When cubic BP is calculated with PET-OMat-S (machine-learned potential), the formation energy is -0.4 eV per atom. Experiment gives BP (F-43m) a formation enthalpy of -115 kJ/mol (give or take 0.024, from β-rhombohedral boron and white phosphorus, at 298 K, by fluorine combustion calorimetry).
When Ga$_{4}$Al$_{3}$As$_{7}$ in R3m, no. 160 is calculated with PET-MAD-S 1.6 (machine-learned potential), the formation energy is -0.5 eV per atom.
We ran DFT-PBEsol on VW$_{2}$Si$_{6}$ in C2/m, no. 12 and found that its formation energy is -0.5 eV per atom.
We ran DFT-PBE on Ga$_{3}$Te$_{4}$ in Fd$\bar{3}$m, no. 227 and found that its formation energy is -0.2 eV per atom.
We ran DFT-PBE on HfCoNiSi$_{2}$ in I$\bar{4}$m2, no. 119 and found that its formation energy is -0.7 eV per atom.
When a 2D sheet of InSbSe$_{3}$ is calculated with RPBE, the formation energy is -0.3 eV per atom.
When Ga7P2As5 in R3m is calculated with PET-OMat-S (machine-learned potential), the formation energy is -0.3 eV per atom.
When B$_{2}$NP in P$\bar{6}$m2, no. 187 is calculated with PET-MAD-S 1.6+D3(BJ) (machine-learned potential), the formation energy is 0.1 eV per atom.
We ran rev-vdW-DF2 on PtWTe$_{4}$ in P2/m, no. 10 and found that its formation energy is 0.0 eV per atom.
We ran DFT-PBEsol on CsRbTiF$_{6}$ in P3m1, no. 156 and found that its formation energy is -3.3 eV per atom.
We ran DFT-r2SCAN on Ca6SnSiN2 in Fm-3m and found that its formation energy is -0.8 eV per atom.
We ran DFT-PBEsol on WMoP2Cl2 in P-6m2 (remark: doubtful: it includes the strain energy of another functional's geometry) and found that its formation energy is -0.1 eV per atom.
We ran PBE+rVV10L on NbMoSe$_{3}$Te in P3m1, no. 156 (remark: doubtful: it includes the strain energy of another functional's geometry) and found that its formation energy is -0.6 eV per atom.
We ran DFT-PBE on B$_{2}$SbN in P$\bar{4}$m2, no. 115 and found that its formation energy is 0.7 eV per atom.
We ran revPBE on Cu2Co3Pt in Cmmm (remark: doubtful: it includes the strain energy of another functional's geometry) and found that its formation energy is 0.2 eV per atom.
When Na$_{6}$LiCuS$_{4}$ in C2/m, no. 12 is calculated with DFT-PBE, the formation energy is -1.0 eV per atom.
We ran DFT-PBE on Tm$_{2}$Fe$_{12}$P$_{7}$ in P$\bar{6}$, no. 174 and found that its formation energy is -0.7 eV per atom.
When Zr4C3N in Pm-3m is calculated with DFT-PBEsol, the formation energy is -1.2 eV per atom.
When Pd4GeSi in P-6m2 is calculated with SevenNet-0 (machine-learned potential), the formation energy is -0.5 eV per atom.
We ran DFT-PBE on ordered Cd$_{2}$Sn$_{0.5}$Si$_{0.5}$O$_{4}$ in P2/m, no. 10 and found that its formation energy is -1.4 eV per atom.
When L11 PtCo in R$\bar{3}$m, no. 166 is calculated with PET-OMat-S (machine-learned potential) (remark: not the ground state), the formation energy is 0.0 eV per atom. Experiment gives PtCo (P4/mmm) a formation enthalpy of -0.13 eV/atom (thermochemical compilation).
When GeBi$_{2}$Sb$_{2}$Te$_{7}$ in P3m1, no. 156 is calculated with PW91 (remark: doubtful: it includes the strain energy of another functional's geometry), the formation energy is -0.2 eV per atom.
When HfNbTi$_{2}$Si$_{4}$ in Pmmm, no. 47 is calculated with MACE-MPA-0 (machine-learned potential), the formation energy is -0.5 eV per atom.
When Ni2In-type Cu$_{2}$In is calculated with DFT-PBE, the formation energy is 0.1 eV per atom. In the lab, it shows a formation enthalpy of -24 kJ/mol (η).